Simulation summary

At the DFT (PBEsol) level, Rb₂TlSn₃F₉ (P31m) shows a computed band-gap energy of 3.10 eV.

According to DD-RSH-CAM with spin-orbit coupling, KSnH₃ (Cm) has a computed band-gap energy of 3.74 eV.

At the DD-r2SCANH with spin-orbit coupling level, RbGaSn2O6 (C2/m) shows a computed band-gap energy of 5.66 eV.

According to DFT (PBEsol), CoCuBe₂ (I4/mmm) has a computed band-gap energy of 0.00 eV.

At the HSE06 hybrid DFT level, CuZnPS₄ (I4̄) shows a computed band-gap energy of 3.33 eV.

According to r2SCAN+rVV10, NbO₂I (P2₁/m) has a computed band-gap energy of 1.10 eV.

In experiments on SbO2 (Pna21), the band gap is 3.26 eV (powder, UV-vis absorption at room temperature). According to evGW0, clinocervantite (SbO₂) has a computed band-gap energy of 4.16 eV.

At the HSE06 hybrid DFT level, Pb₃UO₆ (Pnma) shows a computed band-gap energy of 2.84 eV.